compound; space group; case; theory; remark; result; experiment
orthorhombic In2Al3As2Sb3; Imm2; -; PET-MAD-S 1.6 (machine-learned potential); -; lowest zone-centre optic mode frequency (negative when imaginary) 38.37 cm⁻¹; -
orthorhombic Cu2PtNi; Pmmm; -; r2SCAN; -; atomic volume 12.3 Å^3/atom; -
SrLaPd2Sb2; P-3m1; -; PBEsol+U; -; density of electronic states g(E) within roughly 0.2 eV on either side of the Fermi level 0.393 states/eV per atom; -
trigonal Pd2Au7; P-31m; -; MS1; -; density of electronic states g(E) within roughly 0.4 eV on either side of the Fermi level 0.385 states/eV per atom; -
GaAlBAs3; Imm2; -; r2SCAN; without LO-TO splitting; highest Γ-point phonon frequency 590 cm⁻¹; -
trigonal Cu2ZrP2; P-3m1; +3% uniaxial strain parallel to [0001]; r2SCAN; -; atomic volume 15.6 Å^3/atom; -
4H-SnS2; -; under +3.6% shear between [0001] and [1-100]; r2SCAN+D3(BJ); without LO-TO splitting; highest Γ-point phonon frequency 363 cm⁻¹; unstrained SnS2 (P-3m1): highest zone-centre phonon = 339 cm⁻¹ (single crystal, room-temperature far-infrared reflectivity)
tetragonal Mg5S2Te3; I-4m2; under +5.4% shear between [110] and [001]; BLYP; -; "energy relative to the unstrained structure 6.081 meV per atom; tangential stress 1.186 GPa"; -